crystal & symmetry & case & functional & remark & total magnetic moment per atom [Bohr magnetons per atom] & observed \\
\hline
HfVS$_{4}$ & No. 187 & (0001) plane strained biaxially by +0.8% & LDA & - & 0.1 & - \\
tetragonal CsErSe4 & P4/nbm & - & HSE06 & not the ground state & 0.5 & - \\
Sr$_{2}$RuZrO$_{6}$ & No. 87 & - & PBE & - & 0.2 & - \\
Zr3VO8 & Pm-3m & at 8 GPa & r2SCAN & - & 0.1 & - \\
BaMn$_{2}$SbBi & No. 156 & in the CaMn$_{2}$SbBi lattice & LDA & - & 0.0 & - \\
Cs4FeGe2O7 & P-1 & - & r2SCAN & - & 0.3 & - \\
CsGaMnO$_{4}$ & No. 44 & - & r2SCAN & - & 0.4 & - \\
tetragonal LaCrO2S & P4/mmm & - & RPBE & not the ground state & 0.6 & - \\
AgCrP$_{2}$Se$_{6}$ & - & two-dimensional crystal, uniaxial strain of +1.2% in the sheet plane, transverse to the shortest primitive vector & HSE06 & - & 0.3 & - \\
TiCr$_{3}$S$_{6}$ & No. 146 & - & LDA & - & 0.2 & - \\
AsMnO$_{3}$ & No. 107 & - & r2SCAN+rVV10 & - & 0.2 & - \\
CoAgNi & No. 156 & - & vdW-DF & doubtful & 0.0 & - \\
VAlO$_{3}$ & No. 148 & (0001) plane strained biaxially by -3% & PBE & - & 0.4 & - \\
Co$_{3}$Ag & No. 139 & spin-polarized, FM & LAK & - & 1.5 & - \\
VNbO$_{4}$ & No. 119 & spin-polarized, FM & PBEsol & - & 0.3 & - \\
Ti$_{2}$Si$_{3}$C$_{3}$Sn$_{2}$ & No. 156 & - & PBE & - & 0.1 & - \\
cubic perovskite BaVO$_{3}$ & - & - & PBE & - & 0.1 & - \\
Mn$_{3}$Ga & No. 11 & - & PBE & doubtful: the run may have ended in a false, metastable or unconverged electronic or spin state & 0.0 & Mn3Ga (D0_22, I4/mmm): saturation moment per atom = 0.1 μB \\
MnMoSi$_{2}$ & No. 4 & in the MnMoGe$_{2}$ lattice & PBE & - & 0.6 & - \\
cubic CsMnF$_{3}$ & - & - & LDA+U & - & 0.0 & - \\
ZrCr$_{4}$N$_{5}$ & No. 166 & - & AM05 & - & 1.0 & - \\
NiPS$_{3}$ & - & two-dimensional crystal & revPBE & not the ground state & 0.4 & - \\
MgNi$_{2}$B$_{2}$O$_{6}$ & No. 58 & - & r2SCAN & - & 0.0 & - \\
CrOBr & - & two-dimensional crystal, under an in-plane biaxial strain of -1.5% & PBE & - & 1.0 & - \\
Cu2Co3Pt & Cmmm & - & PBEsol & - & 0.8 & - \\
Nb$_{2}$RuFe & No. 123 & - & PBEsol & - & 0.4 & - \\
Cr$_{5}$Te$_{8}$ & No. 164 & under 1 GPa pressure & PBE & - & 1.1 & CrTe1.6 (alloy, C2/m) at ambient pressure: saturation moment per atom = 0.9231 μB (saturation magnetization) \\
CoPd & R-3m & at 3 GPa & LDA & - & 1.1 & CoPd (Fm-3m) at ambient pressure: saturation moment per atom = 1.16 μB (extrapolated to 0 K and infinite field, magnetic induction) \\
B2 MnZn & - & - & r2SCAN & not the ground state & 1.9 & - \\
MnSnNAs & No. 156 & in the MnSnNSb lattice & PBEsol & - & 0.7 & - \\
MnVAs$_{2}$Br$_{2}$ & No. 6 & - & PBE & - & 0.7 & - \\
LaMnZn2 & P4/mmm & - & RPBE & - & 0.8 & - \\